Computed values

Within GGA-PBE, Fe2Co3PdNi2 (Pmm2) is found to have a V/N of 11.7 Å^3/atom.
Au₄InSb (F-43m, No. 216) was studied in GGA-PBEsol, where its V/N equals 20.2 Å^3/atom.
zirconium(IV) fluoride (ZrF₄) (Ccce, No. 68) (at a pressure of 6 GPa) was studied in DFT-LDA, where its V/N equals 10.5 Å^3/atom. Measurements on ZrF4 (P42/m) at ambient pressure find a volume of 12.04 Å³/atom (293 K, diffraction).
Within GGA-PBEsol, rhombohedral germanium(II) telluride (biaxial ε∥ = +0.75%, (0001) plane) is found to have a V/N of 26.4 Å^3/atom. Experimentally, unstrained GeTe (Fm-3m) has a volume of 27.16 Å³/atom (diffraction).
Within GGA-PBE, NaNbO3 (R3m) (+2.4% biaxial strain in the (11-20) plane) is found to have a V/N of 13.2 Å^3/atom. In the lab, unstrained NaNbO3 (Pbcm) shows a volume of 11.92 Å³/atom (diffraction).
Within SevenNet-l3i5 (machine-learned potential), KLaZr₂O₆ (I-42m, No. 121) (at a pressure of 4.5 GPa) is found to have a V/N of 13.9 Å^3/atom.
rutile hafnium(IV) oxide (P4₂/mnm, No. 136) was studied in GGA-PBEsol, where its V/N equals 12.4 Å^3/atom. When HfO2 (P21/c) is measured, the volume is 11.53 Å³/atom (diffraction).
Fe₃PdN (Pm-3m, No. 221) (biaxial ε∥ = +1.2%, (001) plane) was studied in GGA-PBE, where its V/N equals 11.7 Å^3/atom.
Within GGA-PBE, Cd₂SSe (Cm, No. 8) is found to have a V/N of 27.8 Å^3/atom.
Within GGA-PBEsol, ScInGa2O6 (R3) (R3 order with 54% unlike pairs) is found to have a V/N of 10.9 Å^3/atom.
Within GGA-PBEsol, ScInAlN₃ (I4mm, No. 107) is found to have a V/N of 10.9 Å^3/atom.
Sn₂GeSe₃ (P-3m1, No. 164) (biaxial ε∥ = +3%, (10-10) plane) was studied in GGA-PBEsol, where its V/N equals 25.4 Å^3/atom.